GeNi2SiTi2 (Pmn21, orthorhombic)
functional: revTPSS
remark: doubtful: the average over energy may be far from the value at the Fermi level itself, and can even change the other way
density of states within about 0.4 eV of the Fermi level: 0.555 states/eV per atom

PbGeSeS3 (P1)
functional: GGA-PBEsol
density: 4.719 g/cm³
mean distance to the nearest neighbour: 2.301 Å
lattice constant a: 5.593 Å
lattice constant b: 5.706 Å
lattice constant c: 6.362 Å
mean distance from the Pb site to its 4 nearest neighbours: 2.560 Å

Ge2SSe3 (C2), +0.8% uniaxial strain along [001]
functional: r²SCAN
energy relative to the unstrained cell: 0.124 meV/atom
uniaxial stress, positive in tension: 0.188 GPa

InAlO3 (P63/mmc), +1.5% biaxial strain in the (0001) plane
functional: r²SCAN
hole mass (harmonic mean over directions): 1.426 m_e
energy relative to the unstrained cell: 4.818 meV/atom
mean in-plane stress, positive in tension: 4.833 GPa

zinc-blende GaSb (F-43m, cubic), -2.4% strain applied along the [001] axis
functional: PET-OMAD-S+D3(BJ) (machine-learned potential)
lowest optical phonon at the zone centre (negative if imaginary): 225.0 cm⁻¹

NbMoGe2Si2 (F222), -2.25% uniaxial strain along [100], other dimensions held
functional: CHGNet 0.3.0 (machine-learned potential)
energy relative to the unstrained cell: 4.889 meV/atom
uniaxial stress, positive in tension: -4.722 GPa

B2Co3Pd (Fmm2, orthorhombic), AFM, alternating (100) planes
functional: GGA-PBEsol
net moment: 0.0 μB per atom

Y2O3 (R-3c), -1.5% biaxial strain in the (0001) plane
functional: GGA-PBE
remark: without LO-TO splitting
top optical phonon: 583 cm⁻¹
observed: unstrained Y2O3 (Ia-3): highest zone-centre phonon = 592 cm⁻¹ (powder, Raman)

Cd2SSe (Cm, monoclinic), (100) biaxial strain, ε∥ = +1%, ε⊥ = 0
functional: GGA-PBE
mean electron mass: 0.08 electron masses

Ge3Ga2Te6 (R3m), +3% biaxial strain in the (0001) plane
functional: LDA
density of states within about 0.4 eV of the Fermi level: 0.360 states/eV per atom

Ag3CuIn4 (Pmm2, orthorhombic), (001) biaxial strain, ε∥ = +1.5%, ε⊥ = 0
functional: r²SCAN
calculated band gap: 0.0 eV

alpha-Ga2O3, ε_biax = +2.4% in the (0001) plane
functional: GGA-PBEsol
volume: 10 Å³ per atom
observed: unstrained Ga2O3 (C2/m): volume = 10.44 Å³/atom (273 K, diffraction)